Simulation summary

We ran PBE+D3(BJ) on SnSSe in P3̄m1 (-2.4% biaxial strain in (0001), no Poisson relaxation) and found that its calculated band gap is 0.60 eV. When SnSSe (alloy, P-3m1) is measured, the band gap is 1.59 eV (nanostructure, diffuse reflectance). We ran MACE-MPA-0 (machine-learned potential) on TaZrHfN₃ in P3̄m1 and found that its average volume per atom is 11.6 Å3/atom.